Q: What does DFT (PBE) give for a (11-20) slab of HgCd2S2Se (P3m1) (4.3 Å film)?
A: The electron affinity is 4.05 eV.

Q: What does MACE-MPA-0 (machine-learned potential) give for a (010) slab of CoNiGeSi (Pmc2_1) (11.6 Å film)?
A: The surface energy σ is 2.07 J m⁻².

Task: estimate the hybrid DFT (HSE06) result for CrSiTe3 (R-3).
Answer: largest on-site spin moment 3.396 Bohr magnetons
Experimentally, CrSiTe3 (R-3) has an ordered moment of 2.86 μB (layered rhombohedral, single crystal, for Cr, 2 K, dc magnetization).

Q: What does r2SCAN+D3(BJ) give for an indium dopant on a tungsten site in WMoS3Te (P3m1) (1 in 4)?
A: The lattice parameter a is 3.338 Å, the c is 12.56 Å, the ⟨d⟩ from the doped site to its 6 NNs is 2.568 Å and the ΔV/V (per-atom volumes) is 3.412 %.

Q: What does DFT (r2SCAN) give for Ti2SiGe (P-6m2)?
A: The Fermi velocity averaged over the Fermi surface is 3.762 10⁵ m/s.

Task: estimate the DFT (PBE) result for GeSi2N4 (I-42d).
Answer: lattice parameter a 6.587 Å, c 6.684 Å, ρ_calc 4.233 g/cm^3, mean nearest-neighbour distance 1.769 Å and mean Ge–neighbor distance (4 nearest neighbors) 1.867 Å

Q: What does rev-vdW-DF2 give for the (10-10) surface of PdTe2 (P-3m1) (14.2 Å film) (remark: doubtful: it includes the strain energy of another functional's geometry)?
A: The surface energy σ is 0.65 J m⁻².

Q: What does PET-OMAD-S+D3(BJ) (machine-learned potential) give for InGaAlSb3 (P3m1) (remark: without LO-TO splitting)?
A: The highest optical phonon frequency at Γ is 321 cm⁻¹.

Task: estimate the PBE+rVV10L result for VTaC2 (R-3m).
Answer: density of states N(E) averaged over approximately E_F ± 0.4 eV 0.418 states/eV per atom

Task: estimate the HSE06@PBE result for a (001) slab of cubic ZrOS (5.7 Å film).
Answer: ionization energy 6.18 eV

Task: estimate the DFT (LDA) result for Sr2TiSnO6 (Fm-3m) (remark: doubtful: it includes the strain energy of another functional's geometry).
Answer: mixing enthalpy with respect to Pm-3m SrTiO3 and Pm-3m SrSnO3 -2.498 meV per atom

Q: What does DFT (LDA) give for a neutral carbon interstitial in ZrVN2 (P-3m1) (under -4.5% of biaxial strain in the (0001) plane (on the ordered crystal's own axes), 36-atom cell, from the pure elements) (remark: doubtful: it includes the strain energy of another functional's geometry)?
A: The defect formation energy is 4.20 eV.

Task: estimate the DFT (PBE) result for MgZnO2 (P4/mmm).
Answer: calculated energy band gap 1.43 eV
Experimentally, Mg0.5Zn0.5O (alloy) has a band gap of 4.5 eV (film).

Task: estimate the DFT (PBE) result for a (001) slab of baddeleyite TiO2 (7.4 Å film) (remark: doubtful: it includes the strain energy of another functional's geometry).
Answer: surface energy σ 0.52 J m⁻²
When TiO2 (rutile, P42/mnm) is measured, the mean surface energy is 2.2 J/m² (anhydrous surface).

Task: estimate the DFT (PBE) result for a bismuth dopant on a tin site (site 4 of 5) in SiSn (R3m) (20% Bi).
Answer: lattice parameter a 4.256 Å, c 55.02 Å, ⟨d⟩ from the doped site to its 4 NNs 2.920 Å and ΔV/V (per-atom volumes) 3.157 %

Q: What does DFT (PBE) give for a freestanding sheet of In3GaS4?
A: The E_f is -0.56 eV per atom.